DFT results

orthorhombic MoRe2O9 (#65) (at 9 GPa) was studied in DFT (r2SCAN) (remark: doubtful), where its density of states within about 0.4 eV of the Fermi level equals 0.274 states/eV per atom.

orthorhombic Mg4H7F (#38) (-1.5% uniaxial strain along [010]) was studied in HSE06@PBE, where its computed smallest direct gap equals 5.922 eV.

Within DFT (PBEsol), LiTiS2 (C2/m) (on the lattice of LiCrS2) is found to have a computed band gap of 0.00 eV.

Within DFT (PBE), tetragonal ZrHfN2 (#129) (-2% biaxial strain in the (001) plane) is found to have a density of states within about 0.2 eV of the Fermi level of 0.304 states/eV per atom and a mean in-plane stress, positive in tension of -14.27 GPa.

hexagonal silica (#182) was studied in SevenNet-l3i5 (machine-learned potential), where its volume equals 16.3 Å³ per atom. In the lab, SiO2 (P3221) shows a volume of 12.56 Å³/atom (298 K, diffraction).

orthorhombic Al2B2N3P (#25) was studied in DFT (r2SCAN), where its computed band gap equals 1.49 eV.

4H-SiC (P63mc) (-1.2% biaxial strain in the (0001) plane) was studied in PET-OMAD-S+D3(BJ) (machine-learned potential), where its volume equals 10.0 Å³ per atom. Measurements on unstrained SiC (R3m) find a volume of 10.33 Å³/atom (diffraction).

In3AlO6 (R3) (-3.6% biaxial strain in the (0001) plane) was studied in MACE-MPA-0 (machine-learned potential), where its volume equals 11.4 Å³ per atom.

Within DFT-LDA, BiBr (C2/m) (remark: doubtful: the gap is so narrow that the bands may be inverted) is found to have a mean electron effective mass of 0.12 electron masses.

tetragonal InScN2 (#123) (-0.75% uniaxial strain along [001]) was studied in optB88-vdW, where its energy relative to the unstrained cell equals 0.473 meV/atom and its uniaxial stress, positive in tension equals -1.645 GPa.

cadmoselite (cadmium selenide) was studied in MACE-MPA-0 (machine-learned potential), where its volume equals 30.3 Å³ per atom. Experiment gives it a volume of 28.05 Å³/atom (diffraction).

Within DFT (PBEsol), Zn2SnSiO6 (R3) (+2.4% biaxial strain in the (0001) plane) is found to have a hole mass (harmonic mean over directions) of 2.748 m_e, an energy relative to the unstrained cell of 14.69 meV/atom and a mean in-plane stress, positive in tension of 9.681 GPa.